We ran PET-OMat-S (machine-learned potential) on indium gallium aluminum antimonide (InGaAl2Sb4) [No. 1] (Cm-ordered, unlike-pair fraction 46%) and found that its volume is 31.6 Å3/atom. When Sn2SiGeO8 [No. 47] (under biaxial strain of -0.5% in the (001) plane) is calculated with HSE06@PBE, the calculated minimum direct energy gap is 2.990 eV. When the Ir-Cu compound IrCu [No. 123] (keeping the NiCu lattice) is calculated with SCAN, the calculated band-gap energy is 0.00 eV. When ZnCdBr2I2 [No. 25] is calculated with PBE+D3(BJ)+SOC, the CBM effective mass is 0.26 mₑ. When Cu [P4132] is calculated with DFT (LDA), the density of electronic states g(E) within roughly 0.4 eV on either side of the Fermi level is 0.326 states/eV per atom. Measurements on AlAs (F-43m) find a band gap of 2.16 eV (approximate). We ran hybrid DFT (HSE06) on aluminum arsenide (AlAs) and found that its calculated band-gap energy is 2.13 eV. When magnesium zinc telluride (MgZnTe2) [No. 156] is calculated with DFT (LDA), the volume is 30.1 Å3/atom. When MgS (Fm-3m) is measured, the highest zone-centre phonon is 240 cm⁻¹ (infrared spectroscopy). When wurtzite MgS [P63mc] is calculated with DFT-PBEsol (remark: without LO-TO splitting), the highest Γ-point phonon frequency is 338 cm-1.